Computed values

compound; symmetry; case; theory; remark; calculated band gap [eV]; experimental value
Ga2AlB2N5; R3m, No. 160; -; r2SCAN meta-GGA; -; 3.3; -
PtNi2Ge4; R-3m, No. 166; -; HSE06 hybrid DFT; -; 0.0; -
Ba2PdSe; R-3m, No. 166; -; M05; -; 1.7; -
Ge3S4Te2; P3m1, No. 156; -; PBEsol+D3; -; 0.0; -
Nb8V; I4/mmm; -1.6% uniaxial strain along [001]; DFT (PBEsol); -; 0.0; -
LaAgZn2; Fm-3m, No. 225; at the lattice parameters of ZrAgZn2; HSE06 hybrid DFT; -; 0.0; -
CsPdO6Cl; P312, No. 149; -; DD-r2SCANH; -; 3.6; -
Zr2Co2Li; Immm; -3% uniaxial strain along [010]; mBEEF; -; 0.0; -
C6H4Br2S; P21/c, No. 14; P = 1.5 GPa; DFT-LDA; -; 2.5; -
BaZn2As2; P-3m1, No. 164; +2% isotropic strain within the (0001) plane; TPSSh; -; 0.7; unstrained BaZn2As2 (tetragonal ThCr2Si2-type (beta), I4/mmm): band gap 0.23 eV (ceramic, four-probe dc conductivity)
InYAl2N4; P3m1, No. 156; -; evGW0@r2SCAN; -; 2.5; -
C17H10N5O8S4; P-1; -; HSE12s; -; 0.9; -
Ag2Ga2STe3; Pm, No. 6; P1 ordering, 50% unlike pairs; DFT-LDA; -; 0.0; -
Si2Ge; P63/mmc; on the lattice of Ni2Ge; DFT (PBEsol); -; 0.0; -
Al8PAs3Sb4; C2, No. 5; uniaxial strain ∥ [010]: +1.5%, transverse dimensions constant; HSE06@PBE; -; 1.8; -
LaYbH2O4; Pm, No. 6; -; DFT (PBEsol); 4f levels left out; 3.7; -